Simulation summary

According to DFT-PBEsol, Cd2HgTe4Zn (space group Cm) ([001]–[010] shear strain: +4.5%) (remark: doubtful: the gap is so narrow that the bands may be inverted) has a me* of 0.03 mₑ. At the SevenNet-l3i5 (machine-learned potential) level, Cr5Cu (space group P4/mmm) (remark: without LO-TO splitting) shows a highest optical phonon frequency at Γ of 325 cm-1. At the PBEsol+U level, Li2US3 (space group C2/m) shows a net spin moment of 0.3 μ_B/atom. At the SevenNet-l3i5 (machine-learned potential) level, Cu2F7Zn2 (space group C2/m) shows an E_form of -1.8 eV per atom. According to rVV10, C20H20F6O4PS12 (space group P-1) (-0.75% axial strain in the [010] direction) has an average volume per atom of 12 Å3/atom. Experimentally, unstrained C20H20F6O4PS12 (P-1) has a volume of 12.20 Å³/atom (293 K, diffraction). According to optB86b-vdW, Mg2SiGeP2As2 (space group P1) (P1 order with 58% unlike pairs) (remark: doubtful: it includes the strain energy of another functional's geometry) has an E − E(C2 order, 67% unlike pairs) of -0.476 meV per atom. At the PET-OMat-S (machine-learned potential) level, Fe3Pd5Pt2 (space group P4/mmm) shows an average volume per atom of 14 Å3/atom. According to LDA+U, CrO8RbTe2 (space group P-3) has a calculated band gap of 2.4 eV. According to DFT-r2SCAN, Ag2AuNi (space group P4/mmm) has an average volume per atom of 16 Å3/atom. At the PBEsol+DMFT level, Ga4MnNi5 (space group P4/mmm) (pressurized to 5 GPa) shows a largest long-lived d-shell local moment in the paramagnetic state of 3.556 μB and a highest instantaneous on-site magnetic moment of the d electrons of 3.705 μB. At the DFT-HSE06 level, IrAl8 (space group I4/mmm) (-2.25% biaxial strain in the (110) plane) shows an average volume per atom of 15 Å3/atom. At the r²SCANh level, Al2Ga4PSb5 (space group R3) ((10-10) plane strained biaxially by -4.5%, remaining dimensions unchanged) shows a calculated minimum direct band gap of 0.788 eV. According to PET-OMat-S (machine-learned potential), Cu2NiSn3 (space group Cmmm) (remark: without LO-TO splitting) has a highest optical phonon frequency at Γ of 202 cm-1. According to r²SCAN+D3(BJ), C2H12Ga2N2 (space group P21/c) (pressurized to 1 GPa) has an average volume per atom of 9 Å3/atom. At the PET-OMat-S (machine-learned potential) level, CuV11 (space group Immm) (remark: without LO-TO splitting) shows a highest optical phonon frequency at Γ of 273 cm-1. According to DFT-PBEsol, BaSi2 (space group P4332) (-1.5% biaxial strain in the (001) plane) has an average volume per atom of 24 Å3/atom. In the lab, unstrained BaSi2 (P-3m1) shows a volume of 25.20 Å³/atom (diffraction).